Q: What does DFT (PBE) give for CsSrClI2 (P4/mmm)?
A: The mass density is 3.497 g/cc, the avg. NN distance r_NN is 3.304 Å, the cell length a is 6.548 Å, the c lattice constant is 5.646 Å and the average distance from the Sr site to its 6 nearest neighbors is 3.124 Å.

Q: What does DFT (PBEsol) give for KNiPS4 (P42/mnm, No. 136) (biaxially strained by +3% in the (001) plane, cell otherwise fixed)?
A: The m_e* is 1.35 mₑ.

Q: What does optB88-vdW give for titanium dioxide-II (-0.8% strain applied along the [001] axis)?
A: The harmonic average of the effective mass of holes over crystal directions is 1.158 mₑ, the energy relative to the unstrained structure is 0.550 meV atom⁻¹ and the σ_uniaxial (tensile > 0) is -2.115 GPa.
Experimentally, unstrained TiO2 (anatase, I41/amd) has a hole mass of 0.8 m_e (298 K).

Task: estimate the PW91 result for Ta2HfN3 (P-6, No. 174).
Answer: DOS within ~0.2 eV of E_F 0.234 states/eV per atom

Q: What does AM05 give for ScInAl2N4 (P4/mmm)?
A: The mean atomic volume is 10.3 Å³/atom.

Task: estimate the r2SCAN+rVV10 result for Al3Pt2 (P-3m1, No. 164) (remark: doubtful: it includes the strain energy of another functional's geometry).
Answer: formation energy per atom -1.07 eV/atom
In the lab, it shows a formation enthalpy of -475 kJ/mol (quoted from the de Boer and Pretorius compilations).

Task: estimate the PBE+U result for KNa7Ni2O6 (C2/m, No. 12).
Answer: magnetic moment per atom 0.00 μB/atom

Task: estimate the DFT (PBEsol) result for BaTaSbO6 (F-43m, No. 216).
Answer: wavenumber of the lowest-lying optical phonon at the Brillouin zone centre (negative if imaginary) 127.3 cm⁻¹, mean electronic dielectric constant ε_∞ 4.698, direction-averaged n(0) 2.167 and birefringence Δn (n_e − n_o) 0.000

Q: What does DFT (PBEsol) give for corundum V2O3 (R-3c) (+1.5% biaxial strain in the (0001) plane, other dimensions held)?
A: The magnetic moment per atom is 0.44 μB/atom.

Q: What does DFT-LDA give for TaMoSSe3 (P3m1, No. 156) (remark: doubtful: it includes the strain energy of another functional's geometry)?
A: The formation energy per atom is -0.83 eV/atom.

Q: What does DFT (PBEsol) give for ordered Sc0.5In0.5N (P3m1, No. 156) (-3% biaxial strain parallel to (0001))?
A: The energy relative to the unstrained structure is 19.32 meV atom⁻¹ and the mean biaxial stress (tension positive) is -7.152 GPa.

Task: estimate the PET-OMat-S (machine-learned potential) result for In5AlSb6 (Immm, No. 71).
Answer: formation energy per atom 0.09 eV/atom